Formula; Symmetry; System; Method; Average volume per atom [A^3/atom]; lab value
NaCl-type tin monosulfide; -; -; DFT-r2SCAN; 24.5; volume = 24.39 Å³/atom (diffraction)
antifluorite magnesium germanide; -; -; DFT-PBEsol; 21.4; -
bcc vanadium; -; at a pressure of 16 GPa; DFT-PBEsol; 12.1; V (Im-3m) at ambient pressure: volume = 13.86 Å³/atom (diffraction)
AlB2-type niobium diboride; -; +0.5% [0001] uniaxial strain; rev-vdW-DF2; 9.3; -
zinc oxide (ZnO); F-43m; -; DFT (LDA); 11.5; ZnO (P63mc): volume = 11.80 Å³/atom (diffraction)
Ge1 Si1 Sn2; P-4m2; -; DFT-PBEsol; 27.8; -
rock salt calcium sulfide; Fm-3m; -; DFT-PBEsol; 22.4; volume = 23.03 Å³/atom (diffraction)
Ag1 Ti2; I4/mmm; +3% (001) biaxial strain; DFT-PBEsol; 16.8; -
zinc blende boron phosphide; -; +1.5% (110) biaxial strain; GFN1-xTB (tight binding); 12.3; unstrained BP (F-43m): volume = 11.68 Å³/atom (diffraction)
carbon (C); R-3m; -; rev-vdW-DF2; 9.0; C (Fd-3m): volume = 5.67 Å³/atom (293 K, diffraction)
MgZnO2; P4/mmm; -; DFT-PBEsol; 9.5; -
Mo1 Si1 Ti1; P3m1; -; PET-OMat-S (machine-learned potential); 16.1; -
delafossite AgInO2; R-3m; +0.5% biaxial strain in the (0001) plane; DFT-PBE; 15.5; unstrained AgInO2 (R-3m): volume = 14.63 Å³/atom (diffraction)
B1 potassium hydride; -; -; DFT-PBEsol; 22.0; volume = 23.15 Å³/atom (diffraction)
zinc blende aluminum arsenide; -; -; DFT-PBE; 23.6; volume = 22.67 Å³/atom (diffraction)
zinc blende beryllium selenide; -; +1.5% [111] uniaxial strain; DFT (LDA); 16.6; -
cristobalite-type BAsO4; I-4; -; DFT-PBEsol; 11.5; volume = 11.26 Å³/atom (diffraction)
antifluorite sodium sulfide; -; -; MACE-MPA-0+D3(BJ) (machine-learned potential); 22.5; volume = 23.39 Å³/atom (diffraction)
chalcopyrite lithium gallium telluride; -; -; DFT-PBEsol; 29.4; -
VNbC; P3m1; -; DFT-r2SCAN; 12.5; -
fluorite-type platinum dialuminide; -; +0.8% (110) biaxial strain; SevenNet-l3i5 (machine-learned potential); 17.6; unstrained PtAl2 (Fm-3m): volume = 17.20 Å³/atom (diffraction)
rhodium disulfide (RhS2); P42/mnm; -; PET-OMAD-S (machine-learned potential); 17.1; RhS2 (Pa-3): volume = 14.52 Å³/atom (diffraction)
ScInN2; P3m1; -; PET-OMAD-S (machine-learned potential); 14.8; -
C1 Nb2 P1; P63/mmc; -; BLYP; 14.3; -